{"formula": "tetragonal Ga4GeAs2Se", "sg": "I-42m", "case": "temperature: 300, mass of: As, mass: 121.8", "xc": "Boltzmann equation in r²SCAN+rVV10, with As's mass set to 121.8", "share of the lattice thermal conductivity that is tunnelling between modes at 300 K by the Boltzmann equation in r2SCAN, with one element's mass changed [%]": 0.66, "share of the heat-carrying phonons' scattering that is by four-phonon collisions at 300 K by the Boltzmann equation in r2SCAN, with one element's mass changed [%]": 9.2, "free path beyond which half of the heat is carried at 300 K by the Boltzmann equation in r2SCAN, with one element's mass changed [nm]": 136.7, "lattice thermal conductivity along a at 300 K by the Boltzmann equation in r2SCAN, with one element's mass changed [W/(m K)]": 16.66, "lattice thermal conductivity along b at 300 K by the Boltzmann equation in r2SCAN, with one element's mass changed [W/(m K)]": 16.66, "lattice thermal conductivity along c at 300 K by the Boltzmann equation in r2SCAN, with one element's mass changed [W/(m K)]": 14.65}
{"formula": "tetragonal AgCd2AlSe4", "sg": "I-42m", "xc": "r²SCAN+rVV10", "formation energy [eV/atom]": -0.7}
{"formula": "cubic NdB6", "sg": "Pm-3m", "case": "(111) facet", "xc": "DFT-r2SCAN", "surface energy [J/m2]": 1.6}
{"formula": "monoclinic V2P3O10", "sg": "P21/m", "xc": "r²SCAN+U", "density [g/cm³]": 3.37, "energy above competing phases [meV/atom]": 17}
{"formula": "monoclinic PbZrO4", "sg": "P2/c", "xc": "PBE0", "calculated least direct gap [eV]": 4.38, "calculated band gap with spin-orbit coupling [eV]": 4.23, "density [g/cm³]": 7.73, "energy above competing phases [meV/atom]": 34}
{"formula": "Nd2Er3Te6", "sg": "C2/m", "xc": "DFT-r2SCAN", "phonon-limited resistivity at 300 K [μΩ cm]": 41}
{"formula": "tetragonal Fe6CoGe", "sg": "P4/mmm", "xc": "DFT-r2SCAN", "ratio of the second-greatest to the greatest of the three principal plasma energies": 0.93, "share of sunlight that a flat surface absorbs [%]": 37, "transmittance of daylight through a film 10 nm thick [%]": 23, "plasmonic quality −ε1/ε2 at 633 nm": 0.13, "reflectance at 633 nm [%]": 56, "contrast of the reflectance between polarisations at 633 nm [points]": 6}
{"formula": "Ruddlesden–Popper Sr3Ti2O7", "xc": "DFT-r2SCAN", "lattice thermal conductivity along a at 300 K by the Boltzmann equation in r2SCAN [W/(m K)]": 5.68, "lattice thermal conductivity along b at 300 K by the Boltzmann equation in r2SCAN [W/(m K)]": 5.68, "lattice thermal conductivity along c at 300 K by the Boltzmann equation in r2SCAN [W/(m K)]": 2.90, "free path beyond which half of the heat is carried at 300 K by the Boltzmann equation in r2SCAN [nm]": 3.2, "mean lattice thermal conductivity with one isotope of each element at 300 K by the Boltzmann equation in r2SCAN [W/(m K)]": 4.76, "share of the heat-carrying phonons' scattering that is by four-phonon collisions at 300 K by the Boltzmann equation in r2SCAN [%]": 14.6}
{"formula": "orthorhombic Mg2ScO3", "sg": "Immm", "xc": "DFT-r2SCAN", "bulk modulus [GPa]": 163}
{"formula": "orthorhombic BaRhBi", "sg": "Pnma", "xc": "Meep, on r²SCAN", "contrast of the mask's dense lines [%]": 94.1, "mask's difference in best focus between two pitches [nm]": 8.6}
{"formula": "cubic Sr2VO4", "sg": "Fd-3m", "xc": "DFT-HSE06", "volume [Å³/atom]": 15, "observed": "Sr2VO4 (I4/mmm): volume = 13.22 Å³/atom (diffraction)"}
{"formula": "monoclinic ScGaO3", "sg": "C2/m", "case": "(100) facet", "xc": "DFT-r2SCAN", "ionization energy [eV]": 6.7}
{"formula": "orthorhombic Sc2SnSb", "sg": "Cmcm", "xc": "DFT-r2SCAN", "shear modulus [GPa]": 37, "Young's modulus [GPa]": 94}
{"formula": "triclinic Ag2W2O7", "sg": "P-1", "xc": "DFT-r2SCAN", "formation energy [eV/atom]": -1.7}
{"formula": "tetragonal ordered MgSe0.5S0.5", "sg": "P-4m2", "xc": "DFT-r2SCAN", "shear modulus [GPa]": 19, "Young's modulus [GPa]": 52}
{"formula": "Rh2Sn", "sg": "Pnma", "case": "(210) surface", "xc": "r²SCAN+rVV10", "surface energy [J/m2]": 1.8}